Simulation summary

trinickel disulfide (Ni3S2) (R32); r2SCAN meta-GGA; energy of formation -0.4 eV per atom [observed: formation enthalpy -216 kJ/mol (298.15 K, high-temperature oxide-melt solution calorimetry)]
alpha-sodium thioantimonate; r2SCAN0; energy of formation -1.0 eV per atom
zinc-blende InP (F-43m); DFT (PBE); energy of formation -0.2 eV per atom [observed: formation enthalpy -88.7 kJ/mol (298 K)]
Nb3Se5Cl7 (P2_1/m); vdW-DF2; energy of formation -1.2 eV per atom
chalcopyrite silver indium sulfide (I-42d); HSEsol; energy of formation -0.6 eV per atom
WCl4 (C2/m); MS2; energy of formation -0.9 eV per atom [observed: formation enthalpy -443.1 kJ/mol (298 K)]
zirconium trisulfide (ZrS3) (P2_1/m); MS2; energy of formation -1.4 eV per atom [observed: formation enthalpy -619.8 kJ/mol (powder, assessed value from Chemical Thermodynamics of Zirconium)]
Mg2Pb (Fm-3m); B3LYP; energy of formation -0.3 eV per atom [observed: formation enthalpy -52.72 kJ/mol]
potassium triniobate (KNb3O8) (Cmcm); optB88-vdW; energy of formation -2.9 eV per atom
CuFeSe2 (P-42m); vdW-DF3-opt2; energy of formation -0.2 eV per atom
Ta4AlC3 MAX phase; LAK; energy of formation -0.5 eV per atom
Na2Ti3O7 (P21/m); r2SCAN meta-GGA; energy of formation -3.0 eV per atom [observed: formation enthalpy -3.007 eV/atom (298 K, Kubaschewski's thermochemical tables)]
1T-titanium diselenide; DFT-LDA; energy of formation -1.2 eV per atom
potassium triborate (KB3O5) (P2_1/c); rev-vdW-DF2; energy of formation -2.5 eV per atom [observed: K2B6O10 (phase not stated): formation enthalpy -1107.4 kcal/mol (polycrystal, 298 K, solution calorimetry)]
AgBiP2S6 (P-1); HSEsol; energy of formation -0.3 eV per atom
L12 PdCu3 (Pm-3m); r2SCAN0; energy of formation -0.2 eV per atom
B2 ScAg (Pm-3m); r2SCAN meta-GGA; energy of formation -0.3 eV per atom [observed: formation enthalpy -52.5 kJ/mol]
B1 sodium hydride; PET-MAD (a learned potential that was trained on r2SCAN), at its own relaxed structure and not DFT's; energy of formation -0.3 eV per atom [observed: formation enthalpy -56 kJ/mol (298 K, calorimetry)]
B2 ScCu (Pm-3m); AM05; energy of formation -0.2 eV per atom
samarium chromite (SmCrO3) (Pnma); r2SCAN+U; energy of formation -3.2 eV per atom
monoclinic tungsten dioxide; r2SCAN+rVV10; energy of formation -2.1 eV per atom [observed: formation enthalpy -570 kJ/mol, or -1.97 eV/atom (298 K)]
MnP-type platinum monogermanide; PET-OMATPES (a learned potential that was trained on r2SCAN), at its own relaxed structure and not DFT's; energy of formation -0.5 eV per atom [observed: formation enthalpy -90.79 kJ/mol (direct synthesis calorimetry)]
zircon-type LuPO4 (I41/amd); vdW-DF2; energy of formation -3.1 eV per atom [observed: formation enthalpy -1956 kJ/mol (powder, 298.15 K, oxide-melt solution calorimetry)]
rock-salt strontium oxide; DFT (PBE); energy of formation -2.7 eV per atom [observed: formation enthalpy -592 kJ/mol (298 K, Kubaschewski thermochemical tables)]